Calculated properties

[HSE] MgO in #225: theoretical smallest direct gap = 6.417 eV [observed: band gap = 7.8 eV]
[HSE06@PBE] B3GaN3P in #156: theoretical energy gap = 1.02 eV